We ran PBEsol on Li3Ni3AgO8 [R-3m] (+1% biaxial strain in the (0001) plane) and found that its net magnetic moment μ is 0.2 μB per atom.
When CdSnTe2 [P4mm] is calculated with rev-vdW-DF2 (remark: doubtful), the unit-cell parameter c is 4.067 Å.
We ran r2SCAN+D4 on ordered In0.5Ga0.5S [P-6m2] and found that its computed energy band gap is 1.4 eV.
When CaCd9Co2 [P6/mmm] is calculated with PBEsol, the density ρ is 8.209 g/cm^3, the mean nearest-neighbour distance is 2.773 Å, the unit-cell parameter a is 9.124 Å, the unit-cell parameter c is 3.282 Å and the d_avg (Cd site to first-shell neighbours) is 2.970 Å.
When Ga2NP [P-6m2] is calculated with rev-vdW-DF2, the ΔH_f is 0.4 eV atom⁻¹.
When MoSeTe [P-6m2] is calculated with PBE+D3(BJ) (remark: without LO-TO splitting), the highest optical phonon frequency at Γ is 336 cm^-1.
We ran MACE-MPA-0 (machine-learned potential) on Nb [I4/mmm] and found that its highest phonon frequency at q = 0 for the cell used in the calculation is 161.7 cm^-1.
When MnCoNi2 [Pmmm] is calculated with PBEsol, the V/N is 11 Å3/atom.
We ran PBE on K2LaLuTe4 [C2/m] and found that its ΔH_f is -1.4 eV atom⁻¹.
We ran rVV10 on ThS [Fm-3m] (remark: without LO-TO splitting) and found that its highest optical phonon frequency at Γ is 268 cm^-1.
We ran GW (G0W0@PBE) on rock-salt PbTe and found that its computed energy band gap is 1.0 eV. When it is measured, the band gap is 0.29 eV (powder, diffuse reflectance).
When WSn3Se3Te5 [P3m1] is calculated with vdW-DF-C09, the near-Fermi-level density of states (DOS, window half-width ≈ 0.4 eV) is 0.521 states/eV per atom.
When LiAsF6 [R-3] (on the lattice of LiPF6) is calculated with PBEsol, the mean nearest-neighbour distance is 1.784 Å and the average distance from the As site to its 6 nearest neighbors is 1.755 Å.
We ran r2SCAN on WTiS4 [Imma] (at 15 GPa) and found that its V/N is 16 Å3/atom.
We ran PET-MAD-S 1.6 (machine-learned potential) on SrZn2 [Fd-3m] and found that its ΔH_f is -0.2 eV atom⁻¹.
We ran PBEsol on Pd2NiPtGe4 [Pm] and found that its shortest center-to-vertex distance in the Ni coordination polyhedron is 2.400 Å and its longest Ni–neighbour distance in the first coordination sphere is 2.526 Å.
When TiNbS4 [Cmmm] is calculated with PBEsol, the density ρ is 3.848 g/cm^3, the mean nearest-neighbour distance is 2.378 Å, the unit-cell parameter a is 8.307 Å, the length of lattice vector b is 8.423 Å, the unit-cell parameter c is 3.319 Å and the min. NN distance for Nb is 2.404 Å.
We ran PBE on ordered In0.5Ga1.5O3 [Cm] (+1.2% biaxial strain in the (100) plane) and found that its V/N is 12 Å3/atom.
We ran HSE06@PBE on Sn2BiTaO6 [Pmm2] (on the lattice of Pb2BiTaO6) and found that its computed energy band gap is 2.6 eV.
We ran PBE on ZnSn2CdO4 [Cm] (on the lattice of ZnSn2GeO4) and found that its computed energy band gap is 0.8 eV.
When Nb2MoCN2 [P3m1] is calculated with PBE, the V/N is 11 Å3/atom.
When LaGa2 [P6/mmm] is calculated with rev-vdW-DF2 (remark: without LO-TO splitting), the highest optical phonon frequency at Γ is 247 cm^-1.
When 3C-SiC (+3% biaxial strain in the (111) plane) is calculated with GW (G0W0@PBE), the computed direct band gap is 5.263 eV. Experimentally, unstrained SiC (3C, F-43m) has a smallest direct gap of 6.0 eV (298 K).
We ran PBEsol on Sn2GePb5 [Pmm2] and found that its density ρ is 7.611 g/cm^3, its mean nearest-neighbour distance is 2.819 Å, its unit-cell parameter a is 4.650 Å, its length of lattice vector b is 9.413 Å, its unit-cell parameter c is 6.710 Å and its average distance from the Pb site to its 4 nearest neighbors is 2.919 Å.
We ran PBE+D3(BJ) on NaGaSeTe [R3m] and found that its ΔH_f is -0.1 eV atom⁻¹.
We ran r2SCAN on BaMgSi [P4/nmm] and found that its bulk modulus K is 37 GPa.
We ran r2SCAN on LuMn4Al8 [I4/mmm] (remark: doubtful: it includes the strain energy of another functional's geometry) and found that its ΔH_f is -0.3 eV atom⁻¹.
When Sr3Zr2TiO9 [Cmmm] is calculated with MACE-MPA-0 (machine-learned potential), the V/N is 14 Å3/atom.
When Li2TaNbO6 [C2] (-1% uniaxial strain along [010]) is calculated with PBEsol, the m_e* is 1.56 mₑ.
When ordered Hf0.5Zr0.5O2 [Cmmm] (+3% biaxial strain in the (001) plane, other dimensions held) is calculated with PBE, the elastic strain energy is 27.70 meV atom⁻¹ and the average in-plane stress (tensile positive) is 10.74 GPa.
We ran GFN1-xTB (tight binding) on Ga3AlP3As [R3m] (-4.5% biaxial strain in the (11-20) plane) and found that its elastic strain energy is 39.79 meV atom⁻¹ and its average in-plane stress (tensile positive) is -6.511 GPa.
We ran PBEsol on cubic CsSnI3 [Pm-3m] (-0.8% biaxial strain in the (111) plane) (remark: doubtful) and found that its elastic strain energy is 0.396 meV atom⁻¹.